Computed values

RhMgLiCl₆ [P2/c, no. 13] / r²SCAN / volume per atom: 22.2 Å³ per atom
MgOHF [Pnma, no. 62] / GGA-PBE / volume per atom: 9.5 Å³ per atom; vs observed: volume 9.10 Å³/atom (diffraction)
ZnK₂SiO₄ [Pc, no. 7] / GGA-PBE / volume per atom: 15.3 Å³ per atom
VYGe [P4/nmm, no. 129] / r²SCAN / volume per atom: 19.4 Å³ per atom
Ni₂Ag₃Li₂F₁₀ [I4/mmm, no. 139] / r2SCAN+U / volume per atom: 12.0 Å³ per atom
Ba₂KO [Cmme, no. 67] / GGA-PBE / volume per atom: 54.9 Å³ per atom
Nb₃B₂C [Cmmm, no. 65] / r²SCAN / volume per atom: 11.6 Å³ per atom
ZnKN [P6₃/mmc, no. 194] / r²SCAN / volume per atom: 16.4 Å³ per atom
CrPt₃O₈ [P2/m, no. 10] / r²SCAN / volume per atom: 10.5 Å³ per atom
TiVAl5Si [P4/mmm] / r²SCAN / volume per atom: 14.7 Å³ per atom
HgCuSi₂O₆ [Imma, no. 74] / r²SCAN / volume per atom: 32.4 Å³ per atom
AuTi₃C₂ [P6₃/mmc, no. 194] / r²SCAN / volume per atom: 12.7 Å³ per atom
Th(CO3)2 [P42/nmc] / r2SCAN+rVV10 / volume per atom: 14.0 Å³ per atom
MnNiF₆ [P3̄1c, no. 163] / r2SCAN+U / volume per atom: 11.0 Å³ per atom
MoFeSr₂O₆ [I4/m, no. 87] / r²SCAN / volume per atom: 12.2 Å³ per atom; vs observed: MoFeSr2O6 (I4/mmm): volume 12.28 Å³/atom (diffraction)
Cs₂O [I422, no. 97] / GGA-PBE / volume per atom: 31.5 Å³ per atom; vs observed: Cs2O (R-3m): volume 33.10 Å³/atom (diffraction)